Task: estimate the r2SCAN result for Gd3Sc5O12 [Ia-3d].
Answer: formation enthalpy -3.72 eV atom⁻¹

Task: estimate the HSE06+D3 result for ScHf(CN2)2N [C2].
Answer: formation enthalpy -0.93 eV atom⁻¹

Task: estimate the HSE06 result for LuTaRu4Sn2 [P4/mmm].
Answer: bulk modulus K at the HSE06 level 215 GPa, G_HSE06 129 GPa and HSE06 Young's modulus 321 GPa

Q: What does PBEsol give for YTaVFe3 [R3m]?
A: The shear modulus G is 54 GPa and the Young's modulus is 147 GPa.

Q: What does r2SCAN give for LiMnMoO4F [Cc]?
A: The mass density is 3.66 g/cm^3, the ΔE vs. competing phases is 43 meV atom⁻¹ and the atomization energy per atom is 5.20 eV atom⁻¹.

Q: What does r2SCAN0 give for La2Sm3Th3O12 [R3m]?
A: The mean atomic volume is 16.4 Å^3/atom.

Q: What does r2SCAN+rVV10 give for ordered BaTa2Se1.5S2.5 [Pm]?
A: The mass density is 7.13 g/cm^3, the ΔE vs. competing phases is 115 meV atom⁻¹, the atomization energy per atom is 5.81 eV atom⁻¹ and the electronic density of states at the Fermi level N(EF) is 0.08 per eV per atom.

Q: What does r2SCAN give for NiAs-type chromium(II) selenide [P63/mmc]?
A: The maximum local magnetic moment is 3.71 Bohr magnetons, the magnetisation μ0M is 1.21 T, the absolute value of the spin polarization at EF is 100 % and the energy of the lowest non-ferromagnetic order relative to the ferromagnetic state is 28 meV per magnetic atom.
When CrSe (P63/mmc) is measured, the ordered moment is 2.9 μB (powder, for Cr, in the basal plane, neutron diffraction).

Q: What does r2SCAN+U give for CuCdO2 [P21/c]?
A: The mass density is 7.51 g/cm^3 and the ΔE vs. competing phases is 47 meV atom⁻¹.

Q: What does r2SCAN+rVV10 give for NaTaWN4 [Pmn21]?
A: The mean atomic volume is 14.4 Å^3/atom.

Q: What does r2SCAN give for K5Sr3Nb4Mo4O24 [C2]?
A: The shear modulus G is 113 GPa and the Young's modulus is 283 GPa.

Task: estimate the r2SCAN result for YCr [P6/mmm].
Answer: formation enthalpy 0.36 eV atom⁻¹

Q: What does r2SCAN give for Sc3Fe2 [P4132]?
A: The maximum local magnetic moment is 2.78 Bohr magnetons, the magnetisation μ0M is 0.31 T, the absolute value of the spin polarization at EF is 19 % and the energy of the lowest non-ferromagnetic order relative to the ferromagnetic state is 50 meV per magnetic atom.

Q: What does r2SCAN give for Re3Fe4Pd [P-6m2]?
A: The maximum local magnetic moment is 2.76 Bohr magnetons, the magnetisation μ0M is 0.00 T, the absolute value of the spin polarization at EF is 0.00 % and the energy of the lowest non-ferromagnetic order relative to the ferromagnetic state is -198 meV per magnetic atom.

Q: What does r2SCAN give for the (010) surface of MgBeB4C4 [Cm]?
A: The γ_surf is 2.31 J/m^2.

Q: What does r2SCAN+U give for V6(PO4)4(OH)3F [P1]?
A: The mass density is 3.50 g/cm^3 and the ΔE vs. competing phases is -1 meV atom⁻¹.

Q: What does r2SCAN+rVV10 give for MgSc2TaS6 [C2/m]?
A: The mass density is 4.03 g/cm^3, the ΔE vs. competing phases is 29 meV atom⁻¹, the atomization energy per atom is 5.49 eV atom⁻¹ and the electronic density of states at the Fermi level N(EF) is 0.07 per eV per atom.

Q: What does r2SCAN give for the (131) facet of Mn2RhIr [Cmmm]?
A: The E_vac − EF is 4.38 eV.

Task: estimate the r2SCAN result for Ag2IrGa [Amm2].
Answer: formation enthalpy -0.20 eV atom⁻¹

Task: estimate the r2SCAN+rVV10 result for AuSiAs [Cc].
Answer: mean atomic volume 20.2 Å^3/atom

Task: estimate the r2SCAN result for Y7Ge [Cmcm].
Answer: formation enthalpy -0.26 eV atom⁻¹

Task: estimate the r2SCAN+rVV10 result for the (100) surface of CdZn2TeSe2 [Cmc21].
Answer: γ_surf 0.42 J/m^2

Q: What does r2SCAN+rVV10 give for MoSi2O6 [C2/m] (no spin)?
A: The theoretical VBM–CBM gap is 0.00 eV.

Task: estimate the r2SCAN result for NiPd6Hg5 [P4/nmm].
Answer: formation enthalpy -0.17 eV atom⁻¹

Task: estimate the r2SCAN result for MnGeO4 [I41md].
Answer: mean atomic volume 9.3 Å^3/atom

Q: What does r2SCAN+rVV10 give for AlC [P42/mnm]?
A: The magnetic moment per atom is 0.00 μB per atom.

Q: What does GW (G0W0@HSE06) give for TlCd5O(OH)6F5 [P1]?
A: The theoretical VBM–CBM gap is 4.06 eV.

Q: What does r2SCAN give for Ca2Cu5Co4AuGe4O24 [Fddd]?
A: The mean atomic volume is 9.3 Å^3/atom.

Task: estimate the r2SCAN result for the (10-10) surface of Fe3Rh4 [R-3].
Answer: γ_surf 2.26 J/m^2

Task: estimate the r2SCAN result for Au2TaF3 [P1].
Answer: mean atomic volume 15.9 Å^3/atom

Task: estimate the r2SCAN result for RuSi2O6 [P21].
Answer: maximum local magnetic moment 1.02 Bohr magnetons, magnetisation μ0M 0.00 T and absolute value of the spin polarization at EF 0.00 %

Q: What does r2SCAN+U give for MgTi3O4 [P-31m]?
A: The maximum local magnetic moment is 0.83 Bohr magnetons and the magnetisation μ0M is 0.00 T.